DFT results

crystal & symmetry & case & method & remark & ionization potential [eV] & experimental value \\
\hline
Ge2SSe & #11 & free-standing 2D crystal, 2 layers & DFT (PBE) & - & 4.6 & Ge2SSe (alloy, Pnma): ionisation energy 5.6 eV (XPS) \\
In3Al2AsSb4 & R3m & (11-20) surface, 8.9 Å film & DFT (PBEsol) & - & 4.8 & - \\
(100) SnSiO4 surface & #113 & 6.8 Å film & RPBE & - & 7.4 & - \\
(11-20) AlGa2SbAs2 surface & #156 & 8.2 Å film & PBE+D3(BJ) & - & 4.9 & - \\
(100) In2PBr surface & #31 & 8.3 Å film & RPBE & - & 4.8 & - \\
WTeS & #12 & free-standing 2D crystal, 2 layers & HSE06@PBE & - & 4.8 & - \\
ZrO2 & Pnma & (010) surface, 8.0 Å film & DFT (PBEsol) & - & 7.3 & - \\
BP & P63/mmc & sheet, 1 layer & DFT-LDA & - & 5.5 & - \\
(0001) tin dioxide surface & #152 & 6.3 Å film & HSE06@PBE & - & 9.1 & SnO2 (rutile, P42/mnm): ionisation energy 8.5 eV \\
(11-20) ZnHgTe2 surface & #160 & 11.3 Å film & HSE06 hybrid DFT & - & 5.5 & - \\
ThOSe & P4/nmm & (100) surface, 10.0 Å film & DFT-LDA & - & 4.6 & - \\
CdPbTe2 & #160 & free-standing 2D crystal, 2 layers & r2SCAN+D3(BJ) & doubtful & 5.3 & - \\
(11-20) B2AsSb surface & #160 & 8.9 Å film & HSE06@PBE & - & 5.1 & - \\
aluminum chloride & - & selenium on the chlorine site (Se_Cl) in a sheet, under +1% of biaxial strain in its plane, 4.17% Se & HSE06@PBE & - & 8.0 & - \\
alpha-germanium selenide & #62 & free-standing 2D crystal, 1 layer & DFT-LDA & - & 4.8 & GeSe (orthorhombic layered, Pnma): ionisation energy 5.48 eV (XPS) \\
tin carbide & - & free-standing 2D crystal & HSE06 hybrid DFT & - & 4.9 & - \\
(100) SiSn surface & #25 & 6.4 Å film, hydrogen-capped & DFT-LDA & - & 4.7 & - \\
(11-20) Ga2NP surface & #156 & 3.6 Å film & vdW-DF2 & - & 5.5 & - \\
LaH3 & Fm-3m & (110) surface, 11.8 Å film & DFT-LDA & - & 2.9 & - \\
rock-salt NaBr & Fm-3m & (001) surface, 9.1 Å film & DFT (PBE) & - & 6.4 & - \\
(010) β-LiAsSe2 surface & - & 10.8 Å film & DFT (PBE) & - & 5.1 & - \\
(100) ZnHgCdTe3 surface & #44 & 9.0 Å film & DFT (PBEsol) & - & 5.1 & - \\
(100) lithium metagermanate surface & #36 & 14.4 Å film & RPBE & - & 6.1 & - \\
NbN & I41md & (110) surface, 6.1 Å film & r2SCAN meta-GGA & - & 2.9 & - \\
(001) Al2Ge2O7 surface & #15 & 13.7 Å film & r2SCAN+rVV10 & - & 8.3 & - \\
ε-indium monoselenide & - & free-standing 2D crystal, 3 layers & HSE06@PBE & - & 5.8 & - \\
(10-10) wurtzite cadmium selenide surface & #186 & 7.5 Å film & rSCAN & - & 6.0 & CdSe (P63mc): ionisation energy 6.6 eV (photoemission threshold) \\
(010) Ga3PAs2 surface & #44 & 18.0 Å film & HSE06@PBE & - & 5.3 & - \\
(001) B1 zinc oxide surface & - & 8.5 Å film & DFT (PBEsol) & - & 5.2 & ZnO (P63mc): ionisation energy 8 eV (approximate) \\
(010) Zn2MgS3 surface & #8 & 11.5 Å film & DFT (PBE) & - & 5.9 & - \\
(001) BC8 silicon surface & - & 13.3 Å film, hydrogen-capped & r2SCAN meta-GGA & - & 4.4 & - \\
MoSTe & - & free-standing 2D crystal & DFT-LDA & doubtful & 5.9 & - \\